First-principles data

Formula & Symmetry & Case & experimental value & Functional & Bulk elastic modulus [GPa] \\
\hline
ordered HfTa0.5Nb0.5Cr4 & P-4m2, no. 115 & - & - & DFT-r2SCAN & 227 \\
LaYP2 & R-3m, no. 166 & - & - & MACE-MPA-0 (machine-learned potential) & 77 \\
Sn4Ge2STe5 & P3m1, no. 156 & - & - & MACE-MPA-0 (machine-learned potential) & 22 \\
Zr2CoN2 & I4/mmm, no. 139 & - & - & MACE-MPA-0 (machine-learned potential) & 234 \\
Mn4ZnGaC2 & P-6m2 & - & - & MACE-MPA-0 (machine-learned potential) & 121 \\
Nb3W2 & I4/mmm, no. 139 & - & - & PET-MAD-S 1.6 (machine-learned potential) & 151 \\
PdAu8 & I4/mmm, no. 139 & - & - & MACE-MPA-0 (machine-learned potential) & 139 \\
Co2NiCu3 & P3m1, no. 156 & - & - & MACE-MPA-0 (machine-learned potential) & 159 \\
Cs2Rb2Mg4Sb3As & I4mm & - & - & DFT-r2SCAN & 20 \\
WC2 & R-3m, no. 166 & - & - & DFT-HSE06 & 416 \\
Mg2InVO6 & R3, no. 146 & - & - & SevenNet-l3i5 (machine-learned potential) & 137 \\
Ca3Au2Cd2Sb4 & P-3m1, no. 164 & - & - & MACE-MPA-0 (machine-learned potential) & 44 \\
Zn2SeO & P-4m2, no. 115 & - & - & DFT-PBEsol & 94 \\
RbHg2AlTe4 & I222 & - & - & DFT-r2SCAN & 14 \\
PdCo4 & C2/m, no. 12 & - & - & EAM (force field) & 174 \\
Y2CrMoCSi2 & Cm, no. 8 & - & - & PET-OMat-S (machine-learned potential) & 136 \\
Au5PbGe & P4/mmm, no. 123 & - & - & HSEsol & 112 \\
LaIrPdSb2 & P4/nmm, no. 129 & - & - & SevenNet-0 (machine-learned potential) & 116 \\
MgCdY6In4 & P4/mmm & - & - & DFT-PBEsol & 61 \\
Ag6InSb & I4/mmm, no. 139 & - & - & DFT-HSE06 & 75 \\
Pd5Cu & P-62m, no. 189 & - & - & DFT-PBEsol & 196 \\
IrPd7 & Fm-3m & - & - & SevenNet-l3i5 (machine-learned potential) & 188 \\
ordered Hg0.5Cd0.5S0.5Te0.5 & R3m, no. 160 & - & - & PET-MAD-S 1.6 (machine-learned potential) & 45 \\
Pd7Pb & Fm-3m, no. 225 & in the Ag7Pb lattice & - & PET-OMat-S (machine-learned potential) & 53 \\
Cd2Pb3S3Se2 & R-3m, no. 166 & - & - & PET-OMat-S (machine-learned potential) & 55 \\
Ni6PtPd & Fm-3m, no. 225 & - & - & PET-OMat-S (machine-learned potential) & 197 \\
Cr4AuGeC2 & P-6m2, no. 187 & - & - & DFT-r2SCAN & 217 \\
MnFe3Ni8 & Fmmm & - & - & MEAM (force field) & 179 \\
Sc4FeZnAlGa & R3m, no. 160 & - & - & PET-OMat-S (machine-learned potential) & 73 \\
IrPdSi2 & Pmc21, no. 26 & - & - & MACE-MPA-0 (machine-learned potential) & 170 \\
CdTe & P-3m1, no. 164 & - & CdTe (zincblende, F-43m): bulk modulus = 42 GPa (powder, high-pressure XRD) & rev-vdW-DF2 & 20 \\
C10H6Ga2F4N4 & C2/m, no. 12 & - & - & rVV10 & 15 \\